Computed values

formula & space group & system & functional & remark & result & measured \\
\hline
tetragonal KBiTiO$_{4}$ & P4/nmm, #129 & - & AM05 & - & formation energy -2.18 eV/atom & - \\
ThBi & Pm-3m & on the lattice of ThSb & PBEsol+SOC & - & density of states within about 0.2 eV of the Fermi level 1.051 states/eV per atom; mean Fermi velocity 3.565 10⁵ m/s & - \\
monoclinic LuScSi$_{2}$O$_{7}$ & C2, #5 & - & DFT (PBE) & - & volume 12.3 Å³/atom & - \\
tetragonal Sr$_{2}$IrNiO$_{6}$ & I4/m, #87 & - & optB88-vdW & - & largest spin moment on one atom 1.611 μB & - \\
trigonal PbSi$_{5}$Ge$_{6}$ & P3m1, #156 & [0001] axis strained uniaxially by -2% & AM05 & - & density of states within about 0.4 eV of the Fermi level 0.101 states/eV per atom; energy relative to the unstrained cell 3.446 meV/atom; uniaxial stress, positive in tension -2.336 GPa & - \\
AgCuAuSn & F-43m & - & MACE-MPA-0 (machine-learned potential) & - & elastic constant C11 78.29 GPa; elastic constant C12 94.33 GPa; elastic constant C44 16.55 GPa & - \\
cubic PbSnHfNbO$_{6}$ & F$\bar{4}$3m, #216 & - & vdW-DF2 & doubtful: it includes the strain energy of another functional's geometry & formation energy -2.47 eV/atom & - \\
hexagonal YZn$_{2}$ & P6$_{3}$/mmc, #194 & - & DFT (PBEsol) & - & volume 18.1 Å³/atom & - \\
orthorhombic Ga$_{2}$AlPAs$_{2}$ & Imm2, #44 & (001) in-plane biaxial strain of +0.5% & RPBE & - & mean electron effective mass 0.07 m_e & - \\
cubic ruthenium monosilicide & F$\bar{4}$3m, #216 & - & DFT (PBEsol) & doubtful: it includes the strain energy of another functional's geometry & energy relative to the P213 structure 1051 meV/atom & - \\
cubic Ba$_{2}$ZrMnO$_{6}$ & Fm$\bar{3}$m, #225 & - & PBE+U & - & formation energy -3.10 eV/atom & - \\
tetragonal ZrAgGe & I4/mmm, #139 & [110] axis strained uniaxially by -0.5% & DFT (PBEsol) & - & density of states within about 0.2 eV of the Fermi level 0.284 states/eV per atom; energy relative to the unstrained cell 0.431 meV/atom; uniaxial stress, positive in tension -1.395 GPa & - \\
galena (lead sulfide) & Fm$\bar{3}$m, #225 & - & DFT (PBE) & - & bulk modulus 53 GPa & bulk modulus 52.9 GPa \\
monoclinic Ni$_{4}$In$_{3}$Al$_{3}$ & P2/m, #10 & [100] axis strained uniaxially by +2.4% & PW91 & - & density of states within about 0.2 eV of the Fermi level 0.305 states/eV per atom & - \\
trigonal Al$_{3}$NP$_{2}$ & P3m1, #156 & - & DFT (PBE) & without LO-TO splitting & highest zone-center phonon frequency 655 cm-1 & - \\
orthorhombic Li$_{4}$MoFe$_{3}$P$_{4}$ & Amm2, #38 & (100) in-plane biaxial strain of -3% & revPBE & - & density of states within about 0.4 eV of the Fermi level 0.490 states/eV per atom; spin polarisation near the Fermi level -30.62 %; largest spin moment on one atom 1.343 μB & - \\
rhombohedral iron carbonate & R$\bar{3}$c, #167 & pressurized to 5 GPa & DFT-LDA & - & density of states within about 0.2 eV of the Fermi level 0.855 states/eV per atom; spin polarisation near the Fermi level -100 %; largest spin moment on one atom 3.517 μB & FeCO3 (calcite type, R-3c) at ambient pressure: ordered moment 5 μB (for Fe, neutron diffraction) \\
trigonal W2SSeTe2 & P3m1, no. 156 & - & rev-vdW-DF2 & - & lattice constant a 3.377 Å; lattice constant c 13.45 Å; density 9.177 g/cm³; mean distance to the nearest neighbour 2.604 Å & - \\
ferroelectric lithium niobate & R3c, #161 & [1$\bar{1}$00] axis strained uniaxially by -3% & DFT (PBEsol) & - & mean electron effective mass 1.11 m_e & - \\
monoclinic SnGe$_{8}$Si & Cm, #8 & - & DFT (PBEsol) & - & volume 23.6 Å³/atom & - \\
cubic KIn$_{2}$Ga & F$\bar{4}$3m, #216 & - & DFT (PBEsol) & - & longitudinal speed of sound in a polycrystal 2.473 km/s; transverse speed of sound in a polycrystal 0.674 km/s; elastic Debye temperature 77.57 K & - \\
monoclinic molybdenum diphosphide & C2/m, #12 & - & PET-OMAD-S (machine-learned potential) & - & volume 14.3 Å³/atom & - \\
tetragonal GaInN$_{2}$ & P4/mmm, #123 & - & DFT (PBE) & - & density 7.637 g/cm³; mean distance to the nearest neighbour 2.258 Å; lattice constant a 3.199 Å; lattice constant c 4.515 Å; mean distance from the In site to its 6 nearest neighbours 2.261 Å & - \\
trigonal GaB$_{5}$N$_{5}$P & P3m1, #156 & (0001) in-plane biaxial strain of -1.2% & GFN1-xTB (tight binding) & doubtful: it relaxed to a cell whose proportions differ from the given one's by over 8% & density of states within about 0.4 eV of the Fermi level 0.288 states/eV per atom; energy relative to the unstrained cell 1.062 meV/atom; mean in-plane stress, positive in tension -4.335 GPa & - \\